{"compound": "wolframite-type magnesium tungstate", "system": "copper-on-magnesium substitution, 25% Cu doping", "method": "DFT (r2SCAN)", "remark": "doubtful", "calculated largest energy gap near the Fermi level [eV]": 1.601, "experimental value": "undoped MgWO4 (wolframite, monoclinic, P2/c): band gap 4.06 eV"}
{"compound": "Ga₅Al₃P₆As₂", "space_group": "Cm", "system": "lead-on-aluminum substitution (next to 3 As and 1 P), 1 out of 6", "method": "DFT-PBEsol", "calculated largest energy gap near the Fermi level [eV]": 0.604, "calculated E_gap (HOMO-LUMO) [eV]": 0.000}
{"compound": "MgGeP2", "space_group": "I-42d", "system": "Mn substituting for Ge, 1 in 8", "method": "hybrid DFT (HSE06)", "calculated largest energy gap near the Fermi level [eV]": 0.949, "calculated E_gap (HOMO-LUMO) [eV]": 0.000, "net spin magnetization integrated over the cell [μB]": 3, "largest atomic spin magnetic moment [μB]": 3.639, "experimental value": "undoped MgGeP2 (sphalerite, F-43m): band gap 2.0 eV"}
{"compound": "scheelite-type zirconium germanate", "system": "manganese-on-germanium substitution, 25% Mn doping", "method": "DFT (LDA)", "calculated largest energy gap near the Fermi level [eV]": 0.993, "calculated E_gap (HOMO-LUMO) [eV]": 0.993}
{"compound": "Li2CdGeO4", "space_group": "Pmn21", "system": "Zn substituting for Cd, 1 in 4", "method": "AM05", "calculated largest energy gap near the Fermi level [eV]": 2.598, "calculated E_gap (HOMO-LUMO) [eV]": 2.598}
{"compound": "Ga₂SeS", "system": "bismuth-on-selenium substitution in a sheet, 1 out of 8", "method": "HISS", "calculated largest energy gap near the Fermi level [eV]": 1.504, "calculated E_gap (HOMO-LUMO) [eV]": 0.896, "net spin magnetization integrated over the cell [μB]": 1, "largest atomic spin magnetic moment [μB]": 0.268}
{"compound": "MgBeSi₂As₄", "space_group": "I4̄", "system": "indium-on-silicon substitution (site 2 of 2), 1 out of 10", "method": "hybrid DFT (HSE06)", "calculated largest energy gap near the Fermi level [eV]": 1.742, "calculated E_gap (HOMO-LUMO) [eV]": 0.000}
{"compound": "K₂NaInSb₂", "space_group": "Cmce", "method": "DD-PBE0", "calculated largest energy gap near the Fermi level [eV]": 1.246, "calculated E_gap (HOMO-LUMO) [eV]": 1.246}